PBE0 run on BaCa2S3 (space group P-3m1), cell parameters taken from BaSr2S3 finished: calculated smallest direct gap = 4.529 eV
hybrid DFT (HSE06) run on AgBO2 (space group I-42d) finished: calculated smallest direct gap = 3.356 eV
hybrid DFT (HSE06) run on Ag2ZnSnS4 (space group I-42m), -0.5% biaxial strain parallel to (110) finished: calculated smallest direct gap = 1.389 eV, energy relative to the unstrained cell = 0.377 meV/atom, mean in-plane stress, positive in tension = -0.516 GPa
LC-ωPBE run on Al2CS (space group P-4m2) finished: calculated smallest direct gap = 7.131 eV
DFT-PBEsol run on Zn2HfO4 (space group C2/m), +1% biaxial strain in the (010) plane finished: calculated smallest direct gap = 2.694 eV
rMS-RPBEl run on ScCuTe2 (space group R3m) (remark: doubtful: the gap is so narrow that the bands may be crossed or inverted) finished: calculated smallest direct gap = 0.779 eV
B3PW91 run on ordered Mg0.25Cd0.5Hg0.25S0.25Se0.75 (space group Pm) finished: calculated smallest direct gap = 1.740 eV
PBE0 run on InSbS3 (space group Cmc21) finished: calculated smallest direct gap = 2.314 eV
HSE03 run on InAlBSb3 (space group Pmn21) finished: calculated smallest direct gap = 0.571 eV
GLLB-SC run on In2GaP2As (space group I-4m2), (001) in-plane biaxial strain of +3%, no out-of-plane cell relaxation finished: calculated smallest direct gap = 0.632 eV
evGW@r2SCAN run on ZrS2 (space group Pbca) finished: calculated smallest direct gap = 1.950 eV
DFT-PBEsol run on ordered Mg0.5Zn0.5O (space group P-4m2), under 5 GPa finished: calculated smallest direct gap = 2.021 eV; vs experiment: Mg0.5Zn0.5O (alloy, P63mc): band gap = 4.5 eV (film)
r2SCANh run on ordered CdS0.5Se0.5 (space group Pmn21) finished: calculated smallest direct gap = 1.750 eV
SOGGA11-X run on BiBr3 (space group C2/m) finished: calculated smallest direct gap = 5.099 eV
hybrid DFT (HSE06) run on CaF2 (space group Fm-3m), uniaxial strain ∥ [110]: +0.75% finished: calculated smallest direct gap = 9.683 eV; vs experiment: unstrained CaF2 (fluorite, Fm-3m): smallest direct gap = 11.7 eV (single crystal, Γ15-Γ1 interband transition, above exciton peak, reflection spectra)
RS-DDH+SOC run on PbZn4Se2Te3 (space group R3m) finished: calculated smallest direct gap = 1.034 eV
hybrid DFT (HSE06) run on InAlP2 (space group I-42d), -3% biaxial strain in the (001) plane finished: calculated smallest direct gap = 2.473 eV, energy relative to the unstrained cell = 15.86 meV/atom, mean in-plane stress, positive in tension = -3.813 GPa; vs experiment: In0.5Al0.5P (zincblende random alloy, F-43m): smallest direct gap = 2.6 eV (film, low-temperature optical absorption)
hybrid DFT (HSE06) run on HfNb2O7 (space group Pa-3), under 6 GPa finished: calculated smallest direct gap = 5.817 eV
hybrid DFT (HSE06) run on rutile GeO2 (space group P42/mnm) finished: calculated smallest direct gap = 3.737 eV; vs experiment: band gap = 4.68 eV (rutile)
DFT (r2SCAN) run on Al2Se3 (space group Imm2) finished: calculated smallest direct gap = 2.006 eV; vs experiment: Al2Se3 (defect wurtzite, P63mc): band gap = 3.1 eV (300 K)
HISS run on tetragonal rutile SnO2, +1.5% biaxial strain parallel to (100) finished: calculated smallest direct gap = 4.195 eV, energy relative to the unstrained cell = 5.428 meV/atom, mean in-plane stress, positive in tension = 4.910 GPa; vs experiment: unstrained SnO2 (rutile, P42/mnm): band gap = 3.8 eV (powder, UV-vis-NIR diffuse reflectance)
GW (G₀W₀@PBEsol) run on dehydroxylated pyrophyllite (Al2Si4O11) (space group P-1), (001) in-plane biaxial strain of +2.25%, no out-of-plane cell relaxation finished: calculated smallest direct gap = 7.074 eV
HSE06+D3(BJ) run on Hf2PtS5Se (space group P3m1), uniaxial strain ∥ [1-100]: -1% finished: calculated smallest direct gap = 2.020 eV, energy relative to the unstrained cell = 1.028 meV/atom, uniaxial stress, positive in tension = -1.624 GPa
DFT-PBEsol run on rhombohedral GeTe, [0001], [1-100] shear strain component = +2.25% finished: calculated smallest direct gap = 0.530 eV
BEEF-vdW run on SrZrAs2O8 (space group C2/m), under 12 GPa finished: calculated smallest direct gap = 3.630 eV
DFT (r2SCAN) run on ordered Ga0.5Al0.5N (space group R3m) finished: calculated smallest direct gap = 3.047 eV
DFT-PBEsol run on ordered Cd0.5Mg0.5S0.25Se0.75 (space group P3m1) finished: calculated smallest direct gap = 1.226 eV
r2SCAN0+SOC run on beta-TeO3, -3% biaxial strain parallel to (11-20) finished: calculated smallest direct gap = 4.553 eV
r2SCAN+SOC run on SrCuSF (space group P4/nmm) finished: calculated smallest direct gap = 2.024 eV; vs experiment: band gap = 3.1 eV
DFT-PBEsol run on RbLiCdO2 (space group C2/m), (001) in-plane biaxial strain of +3%, no out-of-plane cell relaxation finished: calculated smallest direct gap = 1.257 eV
hybrid DFT (HSE06) run on MgZn2N2 (space group P-3m1), (0001) in-plane biaxial strain of +2%, no out-of-plane cell relaxation finished: calculated smallest direct gap = 1.326 eV
HSEsol run on Mg2HgZn2S5 (space group I-4m2), at 1.5 GPa finished: calculated smallest direct gap = 2.523 eV